According to r2SCAN, the Mo-Cr compound Mo4Cr [I4/m, no. 87] has a computed band gap of 0.00 eV. At the HSE06 level, ordered Mg0.75Zn0.25O [P3m1, no. 156] shows a computed smallest direct gap of 3.850 eV. According to WC, the Zr-Al compound Zr2Al [I4/mcm, no. 140] has a density of states within about 0.2 eV of the Fermi level of 1.185 states/eV per atom. At the optB88-vdW level, AuI [C2/m] shows a volume of 36.2 Å³/atom. Measurements on AuI (P42/ncm) find a volume of 32.48 Å³/atom (diffraction). According to r2SCAN, ZnIn2SnO6 (zinc indium tin oxide) [R3, no. 146] (+2.4% uniaxial strain parallel to [0001]) has a static dielectric constant of 13.9. At the EAM (force field) level, Ag2Au [I4/mmm] shows a volume of 16.9 Å³/atom. At the PBEsol level, Sn4Se5 [I4/m] shows a density of 6.009 g/cm³, a mean distance to the nearest neighbour of 2.804 Å, a lattice constant a of 9.097 Å, a lattice constant c of 5.808 Å and a mean distance from the Se site to its first shell of neighbours of 2.884 Å. At the HSE06+D3(BJ) level, TaPtS3Se [Pm] shows a computed band gap of 0.00 eV.